Simulation summary

[PET-MAD-S 1.6 (machine-learned potential)] GeSi3 (space group P2/m), +2.4% biaxial strain in the (001) plane, other dimensions held (remark: without LO-TO splitting): ω_max(Γ) = 475 cm-1; vs measured: Si0.75Ge0.25 (diamond-type random alloy, Fd-3m): highest zone-centre phonon = 502 cm⁻¹ (film, 300 K, Raman scattering)
[PBE] AlSb (space group F-43m) (remark: without LO-TO splitting): ω_max(Γ) = 305 cm-1; vs measured: highest zone-centre phonon = 319 cm⁻¹ (infrared reststrahlen reflectivity)
[PBE] NbReS4, free-standing 2D crystal (remark: without LO-TO splitting): ω_max(Γ) = 438 cm-1
[PET-MAD-S 1.6+D3(BJ) (machine-learned potential)] Al8P3As5 (space group R3m) (remark: without LO-TO splitting): ω_max(Γ) = 466 cm-1
[SevenNet-l3i5 (machine-learned potential)] TlBiSe2 (space group R-3m) (remark: without LO-TO splitting): ω_max(Γ) = 138 cm-1
[LDA] 1T-TiSe2 (space group P-3m1), +3% biaxial strain in the (0001) plane, other dimensions held (remark: without LO-TO splitting): ω_max(Γ) = 290 cm-1
[SevenNet-0 (machine-learned potential)] Ir2NiAgAl4 (space group Cmmm) (remark: without LO-TO splitting): ω_max(Γ) = 364 cm-1
[PBEsol] KNbH3 (space group Pm-3m) (remark: without LO-TO splitting): ω_max(Γ) = 1434 cm-1
[PET-OMat-S (machine-learned potential)] SnSeN2S (space group I-4m2) (remark: without LO-TO splitting): ω_max(Γ) = 602 cm-1
[GFN1-xTB (tight binding)] Ge3C (space group P3m1) (remark: without LO-TO splitting): ω_max(Γ) = 580 cm-1
[LDA] Cr3InN (space group Pm-3m) (remark: without LO-TO splitting): ω_max(Γ) = 608 cm-1
[SevenNet-0+D3(BJ) (machine-learned potential)] ZrPtSe4 (space group P2/m), +3.38% shear strain between [001] and [010] (remark: without LO-TO splitting): ω_max(Γ) = 206 cm-1
[SevenNet-l3i5 (machine-learned potential)] AlN (space group Fm-3m), +2% uniaxial strain along [111] (remark: without LO-TO splitting): ω_max(Γ) = 364 cm-1; vs measured: AlN (F-43m): highest zone-centre phonon = 646 cm⁻¹ (film, infrared spectroscopic ellipsometry)
[PET-OMat-S (machine-learned potential)] In2SeS, free-standing 2D crystal, -1.2% biaxial strain in its plane (remark: without LO-TO splitting): ω_max(Γ) = 267 cm-1
[PBE] MoCoSi (space group F-43m) (remark: without LO-TO splitting): ω_max(Γ) = 318 cm-1
[PBEsol] Si2N2O (space group Imm2) (remark: without LO-TO splitting): ω_max(Γ) = 1064 cm-1
[Tersoff (force field)] ZnO (space group F-43m), -1% biaxial strain in the (111) plane (remark: without LO-TO splitting): ω_max(Γ) = 673 cm-1; vs measured: unstrained ZnO (P63mc): highest zone-centre phonon = 551.7 cm⁻¹ (single crystal, 10 K, inelastic neutron scattering)
[GFN1-xTB (tight binding)] BAs (space group P63/mmc) (remark: without LO-TO splitting): ω_max(Γ) = 862 cm-1; vs measured: BAs (zinc blende, F-43m): highest zone-centre phonon = 698 cm⁻¹ (single crystal, 294 K, Raman spectroscopy)
[PET-MAD-S 1.6 (machine-learned potential)] Zn2MgWO6 (space group I4/m) (remark: without LO-TO splitting): ω_max(Γ) = 1005 cm-1
[PBEsol] Al2Cu (space group P-3m1) (remark: without LO-TO splitting): ω_max(Γ) = 347 cm-1
[MACE-MPA-0 (machine-learned potential)] In5GaPAs5 (space group P3m1) (remark: without LO-TO splitting): ω_max(Γ) = 311 cm-1
[PET-MAD-S 1.6+D3(BJ) (machine-learned potential)] InS (space group C2/m) (remark: without LO-TO splitting): ω_max(Γ) = 304 cm-1; vs measured: InS (Pnnm): highest zone-centre phonon = 317.6 cm⁻¹ (single crystal, 300 K, Raman scattering)
[MACE-MPA-0 (machine-learned potential)] IrPtSi2 (space group Pmn21) (remark: without LO-TO splitting): ω_max(Γ) = 407 cm-1
[PBE+D4] ZnHgS2 (space group P-4m2) (remark: without LO-TO splitting): ω_max(Γ) = 299 cm-1